Calculated properties

formula & space group & system & theory & remark & result & measured \\
\hline
Ti3Mn3Ir2RhSn3 & Imm2 & - & PET-OMat-S (machine-learned potential) & - & V/N 15.1 Å³ per atom & - \\
Ca2Hg2SiGe & P-6m2 & - & WC & - & electronic DOS in a window of about ±0.2 eV centered on the Fermi energy 0.196 states/eV per atom & - \\
Y3GaSe2 & Immm & (001)-plane biaxial strain: +1% & PET-OMAD-S (machine-learned potential) & - & V/N 24.0 Å³ per atom & - \\
In2Ga4N4SbAs & C2 & - & HSE06 & - & V/N 19.0 Å³ per atom & - \\
Si6SnC2Ge3 & Fmm2 & - & MACE-MPA-0 (machine-learned potential) & - & V/N 18.5 Å³ per atom & - \\
3R-MoSSe & - & (0001)-plane biaxial strain: +1.5% & evGW0@PBEsol & doubtful: the step to a band edge, which was taken from another method's bands, may not hold here & calculated band-gap energy 1.08 eV & MoSSe (P3m1): optical gap 1.78 eV (film, 1 layer, 0 K, photoluminescence of the neutral exciton) \\
MgCdZnTe3 & R3m & - & SevenNet-l3i5+D3(BJ) (machine-learned potential) & - & compression modulus 42 GPa & - \\
Ca2In4S5O3 & Cm & - & PBEsol & doubtful: the cell and its end members may not have kept one structure & ΔH_mix relative to CaIn2O4 (Fd-3m) and CaIn2S4 (Fd-3m) 50.66 meV atom⁻¹ & - \\
LuAlBr4Cl2 & C2 & - & r²SCAN0 & doubtful: it includes the strain energy of another functional's geometry & ΔH_mix relative to LuAlCl6 (C2) and LuAlBr6 (C2) 1.478 meV atom⁻¹ & - \\
Ba2ZrPbO6 & I4/m & - & r²SCAN+rVV10 & doubtful: the cell is unstable against strain in DFT & GH 62.26 GPa; E_VRH 163.6 GPa; νH 0.314; longitudinal sound velocity vl (polycrystalline) 5.581 km/s; shear sound speed (polycrystalline) 2.906 km/s; elastic Debye temperature θD 392.0 K & - \\
BaCaAg2As2 & P-3m1 & - & optB88-vdW & - & GH 28.55 GPa; E_VRH 72.15 GPa; C11 112.4 GPa; C12 44.74 GPa; C13 25.61 GPa; C33 64.96 GPa & - \\
Li2AgAsS4 & I-42m & (100)-plane biaxial strain: +1.5% & r2SCAN & without LO-TO splitting & highest Γ-point phonon frequency 392 cm⁻¹ & - \\